Calculated properties

Q: What does r²SCAN+SOC give for the (001) surface of Hf5CN4 in I4/mmm (11.3 Å film)?
A: The density of states within about 0.2 eV of the Fermi level is 0.330 states/eV per atom.

Q: What does GAM give for Ir4PtCu in Amm2?
A: The volume is 14 Å³/atom.

Q: What does PET-OMat-S (machine-learned potential) give for AuAg4 in I4/mmm?
A: The elastic constant C44 is 33.85 GPa, the Poisson's ratio (Hill average) is 0.394, the longitudinal speed of sound in a polycrystal is 3.260 km/s, the transverse speed of sound in a polycrystal is 1.365 km/s and the elastic Debye temperature is 175.9 K.

Q: What does DFT-r2SCAN give for a Mg2RuIn(0001) slab in P63/mmc (16.7 Å film)?
A: The work function is 3.3 eV.

Task: estimate the HISS result for the (001) surface of ScCrO3 in Pnma (10.0 Å film) (remark: not the ground state).
Answer: calculated band gap 4.6 eV

Measurements on DyMn2Ge2 (I4/mmm) find an ordered moment of 10.2 μB (for Dy, neutron diffraction).
Q: What does DFT-HSE06 give for DyMn2Ge2 in I4/mmm?
A: The density of states within about 0.2 eV of the Fermi level is 0.381 states/eV per atom, the spin polarisation near the Fermi level is -38.72 % and the largest spin moment on one atom is 5.063 μB.

Q: What does DFT-r2SCAN give for LaPt2Ge in Cmcm?
A: The energy of formation is -1.1 eV/atom.

Q: What does rVV10 give for a neutral Mo monovacancy (site 2 of 3) in WMo3N2 in P-4m2 (24-atom cell, from the pure elements) (remark: doubtful: it includes the strain energy of another functional's geometry)?
A: The defect formation energy is 0.7 eV.

Q: What does optB88-vdW give for a neutral Pt monovacancy (site 3 of 3) in Ca2Pt4CuGe3 in P-4m2 (30-atom cell, from the pure elements) (remark: doubtful: it includes the strain energy of another functional's geometry)?
A: The defect formation energy is 1.0 eV.

Q: What does SOGGA give for Li4V4Os4SnPb3 in P-43m?
A: The bulk modulus is 170 GPa.

Q: What does DFT-r2SCAN give for H on the O site in B3 ZnO (25% H)?
A: The lattice constant a is 4.551 Å, the mean distance from the doped site to its 4 nearest neighbours is 1.942 Å and the change in volume per atom is -0.845 %.

Task: estimate the DFT-HSE06 result for a neutral Fe monovacancy in Na3FeF6 in P21/c (40-atom cell) (remark: doubtful).
Answer: calculated widest gap near the Fermi level 1.333 eV